DFT results

orthorhombic VPtNi(010) slab (Imm2), 5.5 Å thick film by GGA-PBEsol → calculated band gap 0.0 eV
triclinic TaNbMo2As8 (P1) by PET-OMAD-S (machine-learned potential) → formation energy -0.4 eV/atom
monoclinic ordered Zr0.2Ti0.8N (C2/m), Pb atom occupying a Ti lattice site (site 2 of 2), 1/12 substitution by PET-OMat-S (machine-learned potential) → substitution energy 8.1 eV
hexagonal ordered Sn0.25Ge0.75 (P63mc), neutral Sn-on-Ge antisite defect (next to 1 Ge and 3 Sn), Ge-rich case, periodic cell with 32 atoms by GGA-PBEsol → formation energy 0.2 eV
rhombohedral ordered Cd0.8Hg0.2S (R3m) by PET-OMat-S+D3(BJ) (machine-learned potential) → formation energy -0.6 eV/atom
Ga8Se5S3 (Cm), sheet, 1 layer by HSE06@PBE (remark: doubtful) → ionization energy 6.5 eV
hexagonal lead dibromide (P63mc), nanosheet, 3 ML by LDA → calculated band gap 2.3 eV; vs experimental value: bulk PbBr2 (Pnma): band gap = 4.1 eV (8 K, two-photon excitation spectroscopy)
monoclinic PdNi4 (C2/m) by GGA-PBEsol → density of states within about 0.2 eV of the Fermi level 1.662 states/eV per atom, spin polarisation near the Fermi level -80.01 %, largest spin moment on one atom 0.669 μB
rock-salt titanium mononitride(001) slab, 10.6 Å thick film by LDA → density of states within about 0.2 eV of the Fermi level 0.398 states/eV per atom
monoclinic ordered Sn0.5Si0.5O2 (Pc) by MACE-MPA-0 (machine-learned potential) → formation energy -2.2 eV/atom
nickel monosilicide, (001)-oriented film, approx. thickness 9 Å, Pt instead of the outermost Ni by optB88-vdW → density of states within about 0.2 eV of the Fermi level 0.326 states/eV per atom
orthorhombic Ba3AlAs3 (Cmce), neutral vacancy on the As sublattice (next to 2 Al), 28-atom supercell, referenced to the pure elements by GGA-PBE (remark: doubtful: it includes the strain energy of another functional's geometry) → formation energy 2.7 eV